{"formula": "Ni-Pd compound NiPd", "sg": "R-3m, #166", "xc": "EAM (force field)", "volume [Å³/atom]": 13}
{"formula": "BrF3 (bromine trifluoride)", "sg": "Cmc2_1, #36", "observed": "volume = 16.07 Å³/atom (diffraction)", "xc": "vdW-DF-C09", "remark": "doubtful: it relaxed to a cell whose proportions differ from the given one's by over 8%", "volume [Å³/atom]": 15}
{"formula": "ThPd", "sg": "Pnma", "case": "+0.5% biaxial strain in the (001) plane", "observed": "unstrained ThPd (Pnma): volume = 24.25 Å³/atom (diffraction)", "xc": "SevenNet-0 (machine-learned potential)", "volume [Å³/atom]": 25}
{"formula": "Ta3SbO10", "sg": "Amm2, #38", "xc": "DFT-PBE", "volume [Å³/atom]": 18}
{"formula": "A15 V3Si", "sg": "Pm-3n", "case": "+1% biaxial strain in the (111) plane", "observed": "unstrained V3Si (Pm-3n): volume = 13.15 Å³/atom (diffraction)", "xc": "PET-MAD-S 1.6 (machine-learned potential)", "volume [Å³/atom]": 13}
{"formula": "Zn3Ge3P4F4", "sg": "Imm2, #44", "xc": "SevenNet-l3i5 (machine-learned potential)", "volume [Å³/atom]": 18}
{"formula": "Heusler MnCo2Si", "sg": "Fm-3m", "observed": "volume = 11.09 Å³/atom (diffraction)", "xc": "DFT-PBE", "volume [Å³/atom]": 11}
{"formula": "Hf3SnO8 (hafnium tin oxide)", "sg": "Pmm2, #25", "xc": "SevenNet-l3i5 (machine-learned potential)", "volume [Å³/atom]": 12}
{"formula": "In2GaAlSb4 (indium gallium aluminum antimonide)", "sg": "R3m, #160", "case": "under uniaxial strain of -1.5% in the [11-20] direction", "xc": "DFT-PBE", "volume [Å³/atom]": 33}
{"formula": "In6N5P", "sg": "P3m1, #156", "case": "-1.6% equibiaxial strain in (0001)", "xc": "PET-OMAD-S (machine-learned potential)", "volume [Å³/atom]": 17}
{"formula": "Cu-Ni-Ag compound Cu2NiAg", "sg": "R3m, #160", "xc": "MACE-MPA-0 (machine-learned potential)", "volume [Å³/atom]": 13}
{"formula": "Cu2InScO4 (copper indium scandium oxide)", "sg": "P-3m1, #164", "xc": "DFT-PBEsol", "volume [Å³/atom]": 13}
{"formula": "NbW2CN2", "sg": "P3m1, #156", "case": "8 GPa", "xc": "DFT-PBEsol", "volume [Å³/atom]": 12}
{"formula": "Sn3Ge2C", "sg": "P3m1", "case": "-3.6% biaxial strain in the (0001) plane", "xc": "rev-vdW-DF2", "volume [Å³/atom]": 22}
{"formula": "PdTeSe", "sg": "P2_1/c, #14", "case": "under uniaxial strain of +1.6% in the [001] direction", "xc": "SevenNet-0 (machine-learned potential)", "remark": "doubtful: this method may have relaxed the cell to another structure than the given one", "volume [Å³/atom]": 23}
{"formula": "GeBiSbSe4", "sg": "I-4m2", "xc": "DFT-PBEsol", "volume [Å³/atom]": 26}